hexagonal WSeTe in P-6m2, #187, -0.75% equibiaxial strain in (0001) by PBE+D3(BJ) => E_strain 1.614 meV/atom, mean biaxial stress (tension positive) -1.560 GPa
GaAl2BN4 in P-6m2, at 1 GPa by HSE06+D3(BJ) => calculated lowest direct bandgap 3.074 eV
trigonal GaAlInP3 in P3m1, #156 by WC => electron effective mass m* 0.12 mₑ
Tl2SrPbI6 in C2/m, -4.5% biaxial strain in the (001) plane, other dimensions held by DFT-PBEsol => E_strain 26.13 meV/atom, mean biaxial stress (tension positive) -2.566 GPa
rhombohedral ScIn3O6 in R3, #146, +1.6% biaxial (0001) strain at constant perpendicular cell length by DFT-PBE => average nearest-neighbor distance 2.148 Å, min. Sc–1NN distance 2.112 Å, maximum first-shell Sc–neighbour separation r_max 2.229 Å
fcc Mo by spline MEAM (force field) => average volume per atom 15.2 Å³/atom [lab value: Mo (Im-3m): volume = 15.58 Å³/atom (diffraction)]
Ru7Co in P4/mmm, -0.8% uniaxial strain along [001] by DFT-PBEsol => average volume per atom 12.9 Å³/atom
orthorhombic Al3P2As in Pmm2, #25 by GFN1-xTB (tight binding) => average volume per atom 21.4 Å³/atom
rhombohedral CePbGa2O6 in R32, #155, uniaxial [0001] strain of -2.25% by hybrid DFT (HSE06) => calculated Eg 1.39 eV
rhombohedral Li3Ru3PdO8 in R-3m, #166 by DFT (r2SCAN) (remark: doubtful: two programs disagree under PBEsol) => mean density of states in a window of roughly ±0.4 eV centred on EF 0.260 states/eV per atom
gamma′-Ni3Al, under 4 GPa by DFT-PBE => mean density of states in a window of roughly ±0.2 eV centred on EF 0.874 states/eV per atom, average vF 2.414 10⁵ m/s, spin polarization near the Fermi level -36.28 %, highest spin moment of any atom 0.240 μB [lab value: Ni3Al (cubic Cu3Au type (L1_2), Pm-3m) at ambient pressure: ordered moment = 0.075 μB (for Ni, magnetisation)]
trigonal HfAlN in P31m, #157 by DFT (r2SCAN) => mean density of states in a window of roughly ±0.2 eV centred on EF 0.288 states/eV per atom
rhombohedral SrCu4As2 in R-3m, #166, -3% biaxial (0001) strain at constant perpendicular cell length by DFT-PBEsol => mean density of states in a window of roughly ±0.2 eV centred on EF 0.280 states/eV per atom, E_strain 26.13 meV/atom, mean biaxial stress (tension positive) -8.862 GPa
hexagonal AgTiAl2 in P-6m2, #187, in the unit cell of AgCuAl2 by DFT-PBE => (ρλ)_ab 11.77 10⁻¹⁶ Ω m², c-axis resistivity–mean free path product 24.64 10⁻¹⁶ Ω m²
GdCoGa4 in Cmcm by PBE+U => highest spin moment of any atom 6.910 μB
hexagonal Ge2SiC in P-6m2, #187, under 1 GPa by r²SCAN+D3(BJ) => softest optical mode frequency at q = 0 (negative if unstable) -194.7 cm^-1
TiMoRuCo in Pmmm by DFT-PBEsol => mean density of states in a window of roughly ±0.2 eV centred on EF 1.234 states/eV per atom, average vF 3.701 10⁵ m/s
monoclinic Ti2IrPtSi4 in Pm, #6 by DFT-PBE => average volume per atom 14.6 Å³/atom
tetragonal Cd5SeTe4 in I-4, #82, uniaxial [110] strain of +3% by DFT-PBEsol => electron effective mass m* 0.05 mₑ
trigonal InAuSb2 in P3m1, #156 by DFT-PBE => heat of formation 0.06 eV/atom
cubic Li2AgPb in F-43m, #216 by PET-OMAD-S (machine-learned potential) => heat of formation -0.28 eV/atom
rhombohedral Ga4AlP2As3 in R3m, #160 by rSCAN => calculated lowest direct bandgap 1.337 eV
FePO4-II by DFT-PBEsol => mean density of states in a window of roughly ±0.4 eV centred on EF 0.270 states/eV per atom, spin polarization near the Fermi level -11.91 %, highest spin moment of any atom 3.897 μB [lab value: FePO4 (Pnma): ordered moment = 4.15 μB (for Fe, at 2 K, by neutron diffraction, on a powder)]
monoclinic Nb2Mo2Se7Te in Pm, #6 by PBE+D3(BJ) => average volume per atom 21.0 Å³/atom